Computed values

CaBi₂ (Cmcm) by SCAN -> E_form -0.60 eV per atom
Ni₂TiIn (Fm3̄m) by PBE0 -> E_form -0.38 eV per atom [measured: formation enthalpy -114 kJ/mol (298 K, direct reaction calorimetry)]
alunite (KAl₃(SO₄)₂(OH)₆) by r2SCAN+D3 -> E_form -2.03 eV per atom [measured: formation enthalpy -5170 kJ/mol (alunite, 298 K)]
L12 FePd₃, based on the r2SCAN crystal structure by RPA -> E_form -0.25 eV per atom [measured: formation enthalpy -63.99 kJ/mol (high-temperature direct synthesis calorimetry)]
chalcopyrite MgSiP₂ by LDA -> E_form -0.43 eV per atom
Ba₂Cu₃O₄Cl₂ (I4/mmm) by revTPSS -> E_form -1.52 eV per atom
Tl₂Hg₃S₄ (C2/c) by r2SCAN, corrected for spin-orbit coupling -> E_form -0.29 eV per atom
rock-salt AgF (Fm3̄m) by vdW-DF3-opt2 -> E_form -0.98 eV per atom [measured: formation enthalpy -48.5 kcal/mol (NaCl type, 298 K)]